Within r²SCAN+SOC, cesium scandium oxide (CsScO2) (P6_3/mmc) is found to have a harmonic mean of the directional hole effective masses of 1.036 m0.
Within HSE06, SiS2 (Pna21) (+0.75% biaxial strain in the (001) plane) is found to have a frequency of the lowest Γ-point optical mode (negative values denote imaginary frequencies) of 90.17 cm⁻¹.
bcc Nb ((001) in-plane biaxial strain of -2%) was studied in r2SCAN, where its volume per atom equals 17.7 Å³ per atom. Experimentally, unstrained Nb (Im-3m) has a volume of 17.98 Å³/atom (diffraction).
Within PBEsol+DMFT, intermetallic Co4Rh (I4/m) ((001) in-plane biaxial strain of -1%) is found to have a largest long-lived d-shell local moment in the paramagnetic state of 0.822 μ_B, a maximum short-time (τ = 0) d-shell moment of 1.661 μ_B and a quasiparticle mass enhancement factor m*/m_b of 2.295.